First-principles data

Crystal  Space group  Case  lab value  Method  Remark  Ionization potential [eV]
rhombohedral AgP₂BiSe₆  R-3, no. 148  isolated sheet, 1L  -  r²SCAN+D3(BJ)  doubtful  5.8
ZrO2  -  (010) film, about 8 Å thick, with Hf for the outermost Zr  -  r2SCAN  -  4.0
PtSe2  -  neutral Se vacancy in a sheet, 36-atom cell  -  PBE  doubtful  5.3
monoclinic TeSeO₆  C2, no. 5  isolated sheet, 2-layer stack  -  LDA  -  9.2
monoclinic SnPtSe₄  C2/m, no. 12  isolated sheet, 1L  -  PBE+D3(BJ)  -  5.4
MoS₂ (moly disulfide)  -  isolated sheet, biaxially strained in-plane by +1.5%  -  LDA  -  6.1
zinc-blende ZnS  F-43m  (110) surface, 7.7 Å film  ionisation energy = 7.5 eV ((110) face, photoemission)  PBEsol+D3  -  6.2
CuPt-ordered In₀.₅Ga₀.₅Sb  -  (11-20) face, film thickness 4.5 Å  -  HSE06  -  5.2
orthorhombic Mg₂SnO₄ (magnesium orthostannate)  Pbam, no. 55  (010) face, film thickness 9.8 Å  -  PBE  -  6.8
α-lithium metagallate  R-3m, no. 166  (11-20) face, film thickness 8.7 Å  -  PBEsol  -  6.0
NaI  Fm-3m  (110) surface, 11.3 Å film  NaI (Fm-3m): ionisation energy = 7.3 eV (photoemission threshold)  PBEsol  -  5.6
Y2ScGaN4  R3m  (11-20) surface, 4.9 Å film  -  HSE06  -  3.7
HfZrS4  P2/m  sheet, 2 layers  -  r²SCAN+D3(BJ)-ATM  -  6.7
rhombohedral CdSiCl₆  R3, no. 146  isolated sheet, 2-layer stack  -  rev-vdW-DF2  doubtful  7.7
Si (elemental silicon)  -  (001) face, film thickness: 6.8 Å, termination: H  -  r2SCAN  -  5.5
pyrite-type magnesium ditelluride  -  (111) face, film thickness 12.3 Å  -  PBE+D3(BJ)  -  5.5
Mg2CaCl6  C2/m  sheet, 1 layer  -  r²SCAN+D3(BJ)  -  8.6
In2Ga2AlP5  R3m  (11-20) surface, 6.0 Å film  -  r2SCAN  -  5.6
zincblende Si₀.₅Ge₀.₅  -  (110) face, film thickness: 9.9 Å, termination: H  -  HSE06@PBE  -  4.9
trigonal ordered In₀.₅Al₀.₅As  P3m1, no. 156  (11-20) face, film thickness 4.1 Å  -  HSEsol  -  6.0
monoclinic AlTaO₄ (aluminum orthotantalate)  C2/m, no. 12  (100) face, film thickness 11.6 Å  -  PBEsol  -  7.7
In₂GaS₃  -  isolated sheet  -  HSE06@PBE  -  6.9
orthorhombic ordered AlP₀.₆As₀.₄  Imm2, no. 44  (100) face, film thickness 4.0 Å  -  vdW-DF-cx  -  6.0
HfO2  -  (100) film, about 12 Å thick  -  WC  -  7.8